[MACE-MPA-0 (machine-learned potential)] TaNbP2 (Imm2), -1% uniaxial strain along [100]: lowest zone-center optical phonon frequency (negative if imaginary) = 122.9 cm^-1
[DFT (PBE)] cadmoselite (cadmium selenide): isotropic shear modulus μ (Hill approximation) = 14.65 GPa, Hill-averaged Young's modulus = 39.66 GPa, C11 = 65.82 GPa, C12 = 37.77 GPa, C13 = 31.13 GPa [observed: shear modulus 15.3 GPa, Young's modulus 50 GPa, C11 70.46 GPa (hexagonal, single crystal, 298 K), C12 45.2 GPa, C13 39.3 GPa (single crystal, 298 K)]
[DFT (PBE)] HInO2 (Pmn2_1), (001) in-plane biaxial strain of -2.4% (remark: without LO-TO splitting): highest-frequency Γ mode without LO–TO splitting = 2189 cm^-1
[DFT (PBE)] FePtAuNi (Pmmm), at 2 GPa: net magnetic moment μ = 0.00 μ_B/atom
[HSE06@PBE] germanium selenide (GeSe), nanosheet, uniaxial strain of +3% parallel to the shortest primitive vector (remark: doubtful: the k-points may have missed a band edge, or a crossing of bands): CBM depth below vacuum = 3.32 eV
[DFT (PBEsol)] ordered InTe0.5S0.5 (Fmmm), at 2 GPa: largest Te–ligand distance in the first coordination shell = 2.806 Å, volumetric change = -7.597 %
[DFT (PBEsol)] BaMnPAs (I4/mmm), (110) in-plane biaxial strain of -1.6% (remark: doubtful): strain energy Es = 5.574 meV per atom
[GFN1-xTB (tight binding)] ordered AlP0.5As0.25Sb0.25 (Cm): Debye temperature (elastic) = 287.7 K
[DFT (PBEsol)] ordered In0.5Al0.5N (P3m1), (0001) in-plane biaxial strain of +0.8%: strain energy Es = 1.620 meV per atom, average in-plane stress (σxx + σyy)/2 (tensile > 0) = 2.479 GPa
[PBE+D3(BJ)] HfPtS4 (P2/m), +2.4% biaxial strain in the (100) plane, other dimensions held: mean nearest-neighbour (NN) spacing = 2.454 Å, distance from platinum to the closest atom in its first coordination shell = 2.430 Å, largest Pt–ligand distance in the first coordination shell = 2.443 Å
[DFT (PBEsol)] InMnF4 (P-43m) (remark: not the ground state): formation enthalpy = -2.01 eV per atom
[r2SCAN meta-GGA] ordered ZnGeAs0.5P1.5 (C2): computed smallest direct gap = 1.509 eV
[DFT (PBEsol)] Al3P2As (Imm2) (remark: without LO-TO splitting): highest-frequency Γ mode without LO–TO splitting = 431 cm^-1
[r2SCAN meta-GGA] PbAl2ZrO6 (R32): hole effective mass (harmonic mean over directions) = 1.315 m_e
[DFT (PBE)] Ta2ZrN3 (P-62m): density of states within about 0.2 eV of the Fermi energy = 0.248 states/eV per atom, isotropic shear modulus μ (Hill approximation) = 163.9 GPa, Hill-averaged Young's modulus = 411.1 GPa, C11 = 483.9 GPa, C12 = 189.1 GPa, C13 = 136.3 GPa
[HSE06@PBE] InPb2NbO6 (P4/mmm): computed band gap = 2.82 eV
[SevenNet-l3i5 (machine-learned potential)] TiCo2NiSi2 (Pmn2_1) (remark: without LO-TO splitting): highest-frequency Γ mode without LO–TO splitting = 440 cm^-1
[r2SCAN meta-GGA] WMoO6 (Cmm2), +3% uniaxial strain along [001], other dimensions held (remark: doubtful): me* = 0.41 m_e
[DFT (PBE)] HfSnS4 (C2/m) (remark: doubtful): density of states within about 0.2 eV of the Fermi energy = 0.070 states/eV per atom
[DFT (PBEsol)] TiNbRu2 (P4/mmm): D_calc = 9.654 g/cm3, mean nearest-neighbour (NN) spacing = 2.652 Å, lattice constant a = 3.057 Å, c-axis lattice parameter = 6.311 Å, average distance from the Nb site to its 14 nearest neighbors = 2.882 Å
[DFT (PBEsol)] NbC (P63/mmc): formation enthalpy = -0.54 eV per atom [observed: NbC (Fm-3m): formation enthalpy -140.45 kJ/mol, or -0.72782 eV/atom (298 K)]
[revPBE] GeSi2O6 (C222): computed smallest direct gap = 4.697 eV
[r2SCAN meta-GGA] Li2ScMnF7 (Imma): net magnetic moment μ = 0.00 μ_B/atom
[DFT (PBE)] BaAl2Si2 (Pnma), (001) in-plane biaxial strain of -1.5%: density of states within about 0.4 eV of the Fermi energy = 0.137 states/eV per atom
[PET-MAD-S 1.6 (machine-learned potential)] C54 titanium disilicide (Fddd), at 6 GPa: lowest zone-center optical phonon frequency (negative if imaginary) = 205.2 cm^-1
[SevenNet-l3i5 (machine-learned potential)] Sc2InGaS6 (R3): bulk modulus B = 71 GPa
[PET-OMat-S (machine-learned potential)] CoAg (P-6m2): bulk modulus B = 125 GPa
[r2SCAN meta-GGA] Zr4AgCu (C2/m), uniaxial [010] strain of +2.25%: lattice constant a = 11.80 Å, lattice parameter b = 3.322 Å, c-axis lattice parameter = 6.521 Å, D_calc = 7.246 g/cm3, mean nearest-neighbour (NN) spacing = 2.915 Å, distance from zirconium to the closest atom in its first coordination shell = 2.892 Å
[RPBE] MoCo (P4/mmm): volume = 13.6 Å3/atom
[r²SCAN0] SiSSe (P3m1), sheared by +0.75% between the [1-100] and [0001] axes: computed band gap = 2.22 eV
[GLLB-SC] ordered Sn0.5Si0.25Ge0.25O2 (Immm), (001) in-plane biaxial strain of -2.25%: computed smallest direct gap = 4.262 eV
[PBE+D3] stishovite (silica), at 6 GPa: computed smallest direct gap = 5.485 eV [observed: SiO2 (P42/mnm) at ambient pressure: optical gap 8.75 eV (single crystal, 290 K, optical absorption threshold)]